{"compound": "Hf2MnFe3", "space_group": "P63/mmc", "method": "r2SCAN", "calculated energy band gap [eV]": 0.00}
{"compound": "AuCa2La", "space_group": "Pmn21", "method": "r2SCAN", "maximum local magnetic moment [μB]": 0.09, "saturation magnetic polarisation J_s [T]": 0.03, "modulus of the electron spin polarization P(E_F) [%]": 4, "energy of the lowest non-ferromagnetic order relative to the ferromagnetic state [meV per magnetic atom]": 7}
{"compound": "UCu2As2", "space_group": "P-3m1", "method": "r2SCAN", "theoretical density [g/cm^3]": 9.11, "density of states at the Fermi level [per eV per atom]": 0.38}
{"compound": "O13Pb3Sb4", "space_group": "R3m", "method": "r2SCAN", "compression modulus [GPa]": 141}
{"compound": "double perovskite Ba2O6OsZn", "method": "r2SCAN", "theoretical density [g/cm^3]": 7.85, "E_compound − E_competing phases [meV per atom]": -15, "cohesive energy per atom [eV atom⁻¹]": 5.22, "density of states at the Fermi level [per eV per atom]": 0.54}
{"compound": "shandite-type Rh3S2Tl2", "method": "r2SCAN", "theoretical density [g/cm^3]": 9.87, "cohesive energy per atom [eV atom⁻¹]": 4.18, "density of states at the Fermi level [per eV per atom]": 0.58}
{"compound": "BrHgI", "space_group": "Pnma", "measured": "BrHgI (alloy, Cmc21): band gap 2.7 eV (approximate absorption edge from UV-vis diffuse reflectance)", "method": "r2SCAN+D4", "calculated energy band gap [eV]": 2.01}
{"compound": "AsCa2H", "space_group": "R-3m", "method": "PBE", "calculated direct gap E_g^dir [eV]": 1.30}
{"compound": "F6HgKLu", "space_group": "P-6", "method": "HSE06", "calculated energy band gap [eV]": 5.25}
{"compound": "Bi4HgLa2", "space_group": "I-4m2", "system": "no spin", "method": "r2SCAN", "modulus of rigidity (G) [GPa]": 21, "Young's modulus E [GPa]": 57}
{"compound": "S6Si2Sn", "space_group": "Fdd2", "method": "r2SCAN+rVV10", "theoretical density [g/cm^3]": 2.70, "E_compound − E_competing phases [meV per atom]": 35, "cohesive energy per atom [eV atom⁻¹]": 4.15}
{"compound": "F3O3Tl3W", "space_group": "Pc", "method": "r2SCAN+rVV10", "compression modulus [GPa]": 42}
{"compound": "BrFRb2", "space_group": "R-3m", "method": "r2SCAN+rVV10", "formation energy [eV atom⁻¹]": -2.40}
{"compound": "Cs2EuSiTe4", "space_group": "I-42m", "method": "PBE", "formation energy [eV atom⁻¹]": -0.88}
{"compound": "EuYO3", "space_group": "P3m1", "method": "r2SCAN", "remark": "the magnetic order is undecided", "maximum local magnetic moment [μB]": 5.95, "saturation magnetic polarisation J_s [T]": 1.00, "energy of the lowest non-ferromagnetic order relative to the ferromagnetic state [meV per magnetic atom]": 1}
{"compound": "Cu3PS2Se2", "space_group": "Pmn21", "method": "r2SCANh", "formation energy [eV atom⁻¹]": -0.32}
{"compound": "CsMnPt2", "space_group": "I-42d", "method": "PBE", "net magnetization [μB/atom]": 0.00}
{"compound": "I6MnNb", "space_group": "C2", "method": "r2SCAN+U+rVV10", "net magnetization [μB/atom]": 0.75}
{"compound": "BaBeO4Si", "space_group": "P63", "method": "r2SCAN", "theoretical density [g/cm^3]": 4.36, "E_compound − E_competing phases [meV per atom]": -15, "cohesive energy per atom [eV atom⁻¹]": 6.31}
{"compound": "MnMoP", "space_group": "Pnma", "method": "r2SCAN", "formation energy [eV atom⁻¹]": -0.46}
{"compound": "Ba4Mn3O9", "space_group": "Imm2", "method": "r2SCAN+U", "theoretical density [g/cm^3]": 5.99, "E_compound − E_competing phases [meV per atom]": 16}
{"compound": "Li2MgPd3In2", "space_group": "Pm", "method": "r2SCAN+rVV10", "formation energy [eV atom⁻¹]": -0.53}
{"compound": "D022-TiGa3", "space_group": "I4/mmm", "measured": "volume 15.67 Å³/atom (diffraction)", "method": "PBE", "average volume per atom [Å³/atom]": 15.9}
{"compound": "O3Te", "space_group": "R-3c", "method": "PBE", "net magnetization [μB/atom]": 0.00}